DFT results

When a sheet of ZrSiTe (+3% uniaxial strain along a shortest lattice vector) is calculated with DFT-LDA (remark: doubtful), the strain energy is 10.40 meV atom⁻¹.
We ran TASK on NaBeBi (P4/nmm) and found that its electron effective mass is 0.29 m_e.
When hexagonal Co₆In₂SnSb (P6̄m2) is calculated with BLYP (remark: doubtful: it includes the strain energy of another functional's geometry), the formation enthalpy is 0.38 eV atom⁻¹.
When orthorhombic Ga₄AlInN₆ (Cmmm) (+1.6% [001] uniaxial strain) is calculated with PET-OMat-S (machine-learned potential) (remark: without LO-TO splitting), the top zone-centre optical mode is 656 1/cm.
We ran SCAN on rhombohedral B₅SbAs₄ (R3m) and found that its formation enthalpy is 0.04 eV atom⁻¹.
We ran PET-OMat-S (machine-learned potential) on monoclinic Ti₂RhAl₅ (C2/m) and found that its lowest optical phonon frequency at Γ (imaginary shown as negative) is 41.93 1/cm.
When orthorhombic AgSnTlS₃ (Cmcm) ((001) biaxial strain, ε = -1.6%) is calculated with PET-OMAD-S (machine-learned potential), the cell volume per atom is 22.2 Å3/atom.
We ran PET-OMat-S (machine-learned potential) on tetragonal AgCuCdSiTe₄ (I4̄) ((001) biaxial strain, ε = -0.8%) and found that its cell volume per atom is 30.3 Å3/atom.
We ran PET-OMat-S (machine-learned potential) on Ni2GeS4 (Fd-3m) (+3% biaxial strain in the (001) plane) and found that its cell volume per atom is 17.4 Å3/atom.
When hcp argon (P6₃/mmc) (under 1 GPa pressure) is calculated with HSE06+D3, the a is 3.650 angstrom, the c lattice constant is 5.958 angstrom, the mass per unit volume is 1.931 g/cm^3, the average distance from each atom to its closest neighbor is 3.649 angstrom, the distance from argon to the closest atom in its first coordination shell is 3.649 angstrom and the distance from Ar to its farthest first-shell neighbor is 3.650 angstrom. When Ar (solid, Fm-3m) at ambient pressure is measured, the density is 1.8 g/cm³ (solid, below 84 K). When Ar (β, hP2, P63/mmc) at ambient pressure is measured, a = 3.76, c = 6.141 Å (below 83.8 K).
We ran DFT (r2SCAN) on tetragonal Rb₂Cd₂PBi (P4mm) and found that its G_VRH is 13.26 GPa, its E_VRH is 33.51 GPa, its c11 is 52.93 GPa, its c12 is 11.81 GPa and its c13 is 13.56 GPa.
We ran rVV10 on trigonal ordered Hf₀.₈Ti₀.₂S₀.₂Se₁.₈ (P3m1) and found that its cell volume per atom is 24.8 Å3/atom.
When trigonal CsScMgF₆ (P312) is calculated with DFT (r2SCAN), the formation enthalpy is -3.87 eV atom⁻¹.
When Co3Sn2Sb (P4/mmm) is calculated with DFT-LDA (remark: doubtful: it includes the strain energy of another functional's geometry), the formation enthalpy is 0.18 eV atom⁻¹.
When Co5Ni (Cmmm) is calculated with DFT-LDA (remark: doubtful: it includes the strain energy of another functional's geometry), the formation enthalpy is 0.06 eV atom⁻¹.
When orthorhombic Au₃Ge (Pmmn) is calculated with DFT (PBEsol) (remark: doubtful), the n at 589 nm is 2.839.
When B19 TiPt (Pmma) (+4.5% [010] uniaxial strain) is calculated with DFT (PBEsol), the spectral reflectance at 589 nm is 50.39 %, the n at 589 nm is 3.374, the absorption index k at 589 nm is 2.841, the n at 193 nm is 1.412 and the absorption index k at 193 nm is 2.521.
When orthorhombic ordered Ga₀.₆Al₀.₄P₀.₈Sb₀.₂ (Imm2) (+4.5% biaxial strain in (001), no Poisson relaxation) is calculated with DFT (PBEsol) (remark: doubtful), the hole effective mass m_h* harmonically averaged over directions is 0.192 m_e.
We ran hybrid DFT (HSE06) on orthorhombic Y₅ScIr₃Pd₃ (Imm2) and found that its theoretical bandgap energy is 0.00 eV.
We ran DFT (PBEsol) on rhombohedral Rh₄Ir (R3̄m) and found that its incompressibility is 315 GPa.
We ran OFR2 on Fe6C3N2 (R-3m) (at 6 GPa) and found that its DOS near E_F (about ±0.4 eV) is 0.735 states/eV per atom.
When FeIr7 (Fm-3m) is calculated with hybrid DFT (HSE06), the total magnetic moment per atom is 0.00 μ_B/atom.
We ran hybrid DFT (HSE06) on trigonal InGaNSb (P3m1) (in the InAlNSb lattice) and found that its theoretical bandgap energy is 0.00 eV.
We ran DFT (r2SCAN) on orthorhombic lead hafnium oxide (Ima2) and found that its cell volume per atom is 15.0 Å3/atom. When PbHfO3 (Pbam) is measured, the volume is 13.97 Å³/atom (diffraction).
We ran DFT-LDA on FePb (P6/mmm) and found that its formation enthalpy is 0.34 eV atom⁻¹.
We ran r²SCAN+D3(BJ) on trigonal ordered NbWS₃.₅Se₀.₅ (P3m1) (under +1.8% shear between [11̄00] and [0001]) and found that its DOS near E_F (about ±0.4 eV) is 0.359 states/eV per atom, its strain energy is 0.233 meV atom⁻¹ and its σ_shear is 0.214 GPa.
We ran SevenNet-l3i5 (machine-learned potential) on ScTa2Ga4 (I4/mmm) (+1.5% biaxial strain in the (001) plane) and found that its cell volume per atom is 18.1 Å3/atom.
We ran DFT (r2SCAN) on CsScH2P2O8 (P21/c) (+4.5% uniaxial strain along [100]) and found that its a is 5.617 angstrom, its cell parameter along the b axis is 9.074 angstrom, its c lattice constant is 14.54 angstrom, its mass per unit volume is 3.325 g/cm^3, its average distance from each atom to its closest neighbor is 1.517 angstrom and its distance from phosphorus to the closest atom in its first coordination shell is 1.517 angstrom. In the lab, CsScH2P2O8 (P21/c) shows a = 5.364, b = 9.16, c = 14.705 Å (single crystal, 295 K, single-crystal X-ray diffraction, on the paper's own axes).
We ran DFT (r2SCAN) on trirutile copper(II) tantalate (-3% [110] uniaxial strain) and found that its total magnetic moment per atom is 0.11 μ_B/atom.
When orthorhombic TiV₂W (Immm) ((100) biaxial strain, ε = -3%) is calculated with hybrid DFT (HSE06), the theoretical bandgap energy is 0.00 eV.
When ZrTi3Co2Ni2Ge4 (Pm) (at 1.5 GPa) is calculated with hybrid DFT (HSE06), the DOS near E_F (about ±0.4 eV) is 0.441 states/eV per atom.
When orthorhombic C₂N₂Se₃ (Pnma) (in the C₂N₂S₃ lattice) is calculated with SevenNet-l3i5+D3(BJ) (machine-learned potential) (remark: doubtful: it relaxed to a cell whose proportions differ from the given one's by over 8%), the G_VRH is 6.63 GPa, the E_VRH is 18.31 GPa and the VRH Poisson's ratio is 0.381.